DFT results

With LDA, we obtain for Al1 B1 N3 Sc1 (space group P3m1) a V/N of 8.1 Å³ per atom. With GFN1-xTB (tight binding), we obtain for Mo3 Re1 S5 Se3 (space group Pm) (biaxial ε∥ = +1.5%, (001) plane) (remark: doubtful: it relaxed to a cell whose proportions differ from the given one's by over 8%) a V/N of 18.9 Å³ per atom. Calculations on ordered HgSe0.25Te0.75 (space group P-43m) (uniaxial strain ∥ [111]: -3.6%) with SevenNet-0+D3(BJ) (machine-learned potential) yield a V/N of 33.1 Å³ per atom. Calculations on KNaO (space group F-43m) (at 5 GPa) with PBE+D3(BJ) yield a V/N of 16.3 Å³ per atom. With PBE, we obtain for 1T-TiTe2 a V/N of 29.6 Å³ per atom. Experimentally, it has a volume of 26.76 Å³/atom (diffraction). With r2SCAN, we obtain for Fe1 Na1 O2 (space group C2/m) (uniaxial strain ∥ [001]: -1%) a V/N of 10.4 Å³ per atom. Experimentally, unstrained Fe1 Na1 O2 (Pna21) has a volume of 13.60 Å³/atom (diffraction). Calculations on Hf1 Mn2 O9 Sr3 (space group P4mm) (biaxial ε∥ = -0.75%, (001) plane) with PBEsol yield a V/N of 11.9 Å³ per atom. With PBE, we obtain for Au3 Pd1 Sn4 (space group P2/m) (uniaxial strain ∥ [100]: -1%) a V/N of 22.9 Å³ per atom. With PBEsol, we obtain for Mn1 Ni1 O7 V2 (space group C2) a V/N of 11.7 Å³ per atom. With SevenNet-0 (machine-learned potential), we obtain for Ag4 Co1 (space group P-1) a V/N of 16.8 Å³ per atom. Calculations on In3GaTeSe3 (space group Cm) (+2% uniaxial strain along [001]) with PET-MAD-S 1.6+D3(BJ) (machine-learned potential) yield a V/N of 29.9 Å³ per atom. With LDA, we obtain for Ga1 In1 Se2 Te1 (space group R3m) a V/N of 24.0 Å³ per atom. With PBE, we obtain for Fe1 Li1 O4 P1 (space group Fdd2) (without spin polarization) a V/N of 10.2 Å³ per atom. As measured, Fe1 Li1 O4 P1 (Pnma) has a volume of 10.39 Å³/atom (293 K, diffraction). With PBEsol, we obtain for Cd1 O4 Rh2 (space group Fd-3m) a V/N of 12.0 Å³ per atom. Calculations on Nowotny–Juza LiMgAs with MS2 yield a V/N of 19.5 Å³ per atom. Calculations on CuAu-ordered In0.5Ga0.5P with LDA yield a V/N of 22.4 Å³ per atom. With PBE, we obtain for FeRuCo3Ni3 (space group P-4m2) (-2% uniaxial strain along [100]) a V/N of 11.4 Å³ per atom. With EAM (force field), we obtain for Co5PdNi (space group Cm) (-1% biaxial strain in the (001) plane) a V/N of 11.7 Å³ per atom. Calculations on Hf1 Se4 Sn1 (space group P4/mmm) (pressurized to 1 GPa) with PBE yield a V/N of 24.8 Å³ per atom. With rev-vdW-DF2, we obtain for NiBNP (space group P-6m2) (+2.4% biaxial strain in the (0001) plane) a V/N of 13.9 Å³ per atom. Calculations on Ge1 Si5 (space group Imm2) with LDA yield a V/N of 20.2 Å³ per atom. With PET-OMat-S (machine-learned potential), we obtain for Ruddlesden-Popper Sr2ZrO4 (space group I4/mmm) a V/N of 15.8 Å³ per atom. Calculations on F1 Hg2 Sc1 Se3 (space group P-6m2) with PET-OMat-S (machine-learned potential) yield a V/N of 20.9 Å³ per atom. Calculations on Cr2 N5 Nb3 (space group C2/m) with PET-OMat-S (machine-learned potential) yield a V/N of 10.2 Å³ per atom. Calculations on Ba2 Pd5 Pt5 (space group Cmmm) (biaxial ε∥ = -0.75%, (001) plane) with PET-OMat-S (machine-learned potential) yield a V/N of 19.5 Å³ per atom. With SevenNet-0 (machine-learned potential), we obtain for wurtzite CdTe (space group P63mc) a V/N of 36.4 Å³ per atom. As measured, CdTe (F-43m) has a volume of 34.01 Å³/atom (diffraction). With PBEsol, we obtain for In2 O3 (space group C2/m) (remark: doubtful: it relaxed to a cell whose proportions differ from the given one's by over 8%) a V/N of 13.4 Å³ per atom. Measurements on In2 O3 (R-3c) find a volume of 12.61 Å³/atom (diffraction). With r2SCAN+D3(BJ), we obtain for LaBiAl2O6 (space group P42/mcm) (-1% biaxial strain in the (001) plane) a V/N of 10.5 Å³ per atom. With PBE+D3(BJ), we obtain for Mo2 Nb1 S8 W1 (space group P-6m2) a V/N of 17.6 Å³ per atom. Calculations on cubic SrSnO3 with r2SCAN yield a V/N of 13.5 Å³ per atom. When SrSnO3 (Pnma) is measured, the volume is 13.13 Å³/atom (diffraction). Calculations on Co1 O1 Pd1 S1 (space group R3m) with AM05 yield a V/N of 12.6 Å³ per atom. With SevenNet-0 (machine-learned potential), we obtain for C3 N1 Nb4 (space group Pm-3m) a V/N of 11.3 Å³ per atom.